* BaZnGe2O6 [R-3]: MACE-MPA-0 (machine-learned potential) VRH shear modulus G 38.54 GPa, Young's modulus (Voigt–Reuss–Hill average) 102.5 GPa, elastic stiffness coefficient c11 220.8 GPa, elastic stiffness coefficient c12 88.14 GPa, elastic stiffness coefficient c13 34.75 GPa, elastic stiffness coefficient c33 168.4 GPa
* rock-salt GaN [Fm-3m], -1.5% biaxial strain in the (110) plane: DFT-HSE06 calculated minimum vertical band gap 4.364 eV, E_strained − E_unstrained 7.850 meV per atom, direction-averaged in-plane stress σip (positive for tension) -9.198 GPa [experiment: unstrained GaN (wurtzite, P63mc): band gap 3.4 eV (optical)]
* Fe3AlInSi3 [P-1], -1% biaxial strain in the (001) plane: DFT-HSE06 V/N 12.4 Å^3/atom
* monoclinic HgZn4SeTe4 [Cm], under 1.5 GPa: MACE-MPA-0 (machine-learned potential) V/N 28.9 Å^3/atom
* S [P3221], at 1 GPa: HSE06+D3 ΔV/V0 -10.79 %
* monoclinic CsRbNa2Cd2O4 [C2], biaxially strained by -2.4% in the (001) plane: DFT-HSE06 calculated minimum vertical band gap 2.682 eV
* Mg2SiTe4 [I-42m]: SevenNet-l3i5+D3(BJ) (machine-learned potential) E_f -0.45 eV/atom
* CaSnCd2O4 [Pmm2]: DFT-PBEsol a 3.884 angstrom, b 7.369 angstrom, c lattice constant 4.912 angstrom, crystallographic density Dx 5.286 g/cm3, average nearest-neighbor distance 2.176 angstrom
* tetragonal In2Pt [I4/mcm], in the In2Cu lattice: DFT-PBEsol average DOS within approximately ±0.4 eV of the Fermi level 0.358 states/eV per atom
* hexagonal BaCo3Ni2 [P6/mmm]: DFT-PBEsol net spin moment 0.91 μB/atom
* monoclinic C6H5NO3 [P21/m], under 2 GPa: rVV10 V/N 8.8 Å^3/atom [experiment: C6H5NO3 (P21/m) at ambient pressure: volume 9.91 Å³/atom (125 K, diffraction)]
* orthorhombic TaGe2 (tantalum digermanide) [Pnma]: DFT-r2SCAN crystallographic density Dx 10.72 g/cm3, average nearest-neighbor distance 2.629 angstrom, a 6.476 angstrom, b 3.490 angstrom, c lattice constant 8.941 angstrom, ⟨dNN⟩ (Ta site, 9-fold coordination) 2.746 angstrom [experiment: TaGe2 (CrSi2 type, P6222): density 11.392 g/cm³ (X-ray density)]
* RuTeCl [P1]: rev-vdW-DF2 average DOS within approximately ±0.4 eV of the Fermi level 0.503 states/eV per atom
* orthorhombic Y4AsSb3 [Cmmm]: DFT-r2SCAN E_f -1.49 eV/atom
* Hf2TiN [Cmmm]: HSE12s (remark: without LO-TO splitting) maximum zone-center phonon frequency (no LO-TO splitting) 688 cm^-1
* rhombohedral Ti3TaC2N2 [R-3m], +2.25% biaxial strain in (10-10), no Poisson relaxation: DFT-r2SCAN average DOS within approximately ±0.2 eV of the Fermi level 0.359 states/eV per atom